{"compound": "Cs3Sb2Br9", "space_group": "P-3m1", "method": "MACE-MPA-0 (machine-learned potential)", "cell volume per atom [Å³/atom]": 41, "expt.": "volume 37.80 Å³/atom (diffraction)"}
{"compound": "Nb2O5", "space_group": "Pmmn", "method": "MACE-MPA-0 (machine-learned potential)", "cell volume per atom [Å³/atom]": 15, "expt.": "Nb2O5 (C2/c): volume 11.91 Å³/atom (diffraction)"}